Simulation summary

Q: What does revM06 give for half-Heusler NbRhSn?
A: The theoretical bandgap is 2.82 eV.

Q: What does r²SCAN+rVV10+SOC give for In4AlAs5 (space group R3m)?
A: The theoretical bandgap is 0.36 eV.

Task: estimate the PBEsol+D3(BJ) result for CaGa2Se4 (space group P-42m).
Answer: theoretical bandgap 0.99 eV

Task: estimate the evGW0@r²SCAN result for Mg2STe (space group I-42d) (at 2 GPa).
Answer: theoretical bandgap 4.22 eV

Task: estimate the hybrid DFT (HSE06) result for Y2SnS (space group R-3m).
Answer: theoretical bandgap 0.00 eV

Task: estimate the r²SCAN+D3(BJ) result for ScZrCuZn (space group P4mm).
Answer: theoretical bandgap 0.00 eV

Task: estimate the HSE03 result for layered hexagonal MgMoN2.
Answer: theoretical bandgap 1.11 eV

Task: estimate the r²SCAN0 result for Ga4PAs2Sb (space group P-42m).
Answer: theoretical bandgap 1.74 eV

Q: What does rVV10 give for CoPtNi4 (space group P2/m)?
A: The theoretical bandgap is 0.00 eV.

Task: estimate the hybrid DFT (HSE06) result for L12 Pt3Sn (space group Pm-3m) (-0.5% biaxial strain in the (111) plane).
Answer: theoretical bandgap 0.00 eV

Q: What does r²SCANh give for HgZn2In2O6 (space group R3m)?
A: The theoretical bandgap is 1.07 eV.

Task: estimate the hybrid DFT (HSE06) result for GaAl2N3 (space group Imm2) (-2% biaxial strain in the (001) plane).
Answer: theoretical bandgap 4.38 eV
Measurements on GaAl2N3 (alloy, P63mc) find a band gap of 4.87 eV (film, optical transmittance and reflectance).

Task: estimate the MS1 result for PbGeAs2 (space group I-42d).
Answer: theoretical bandgap 0.00 eV

Q: What does r²SCAN+D3(BJ) give for CdSn3O4 (space group Amm2) (-1% biaxial strain in the (001) plane)?
A: The theoretical bandgap is 0.00 eV.

Task: estimate the rVV10 result for W3NbC4 (space group Cmm2).
Answer: theoretical bandgap 0.00 eV

Task: estimate the hybrid DFT (HSE06) result for Mg2In3GaO8 (space group R-3m).
Answer: theoretical bandgap 3.63 eV

Task: estimate the evGW@r²SCAN result for γ-InSe (space group R3m).
Answer: theoretical bandgap 1.55 eV
Experiment gives InSe (R3m) a band gap of 1.32 eV (rhombohedral, indirect).

Q: What does r²SCAN+SOC give for HfSc2Au (space group P4/mmm)?
A: The theoretical bandgap is 0.00 eV.

Q: What does MGGAC give for AlZrIn6 (space group P4/mmm) (on the lattice of MgZrIn6)?
A: The theoretical bandgap is 0.00 eV.

Task: estimate the hybrid DFT (HSE06) result for cubic antiperovskite Ni3CuN.
Answer: theoretical bandgap 0.00 eV
In the lab, Ni3CuN (Pm-3m) shows a band gap of 0 eV (perovskite, a metal, no gap).

Q: What does hybrid DFT (HSE06) give for Zr4AgGa (space group I422)?
A: The theoretical bandgap is 0.00 eV.

Q: What does HSEsol give for B2PSb (space group R3m) (+4.5% biaxial strain in the (0001) plane)?
A: The theoretical bandgap is 1.13 eV.

Task: estimate the GW (G0W0@r²SCAN) result for chalcopyrite MgSiN2 (space group I-42d).
Answer: theoretical bandgap 5.20 eV
Measurements on MgSiN2 (wurtzite-type superstructure, orthorhombic, Pna21) find a band gap of 5.6 eV (powder, X-ray absorption and emission spectroscopy).

Q: What does hybrid DFT (HSE06) give for BaV2PdO8 (space group P-3)?
A: The theoretical bandgap is 3.34 eV.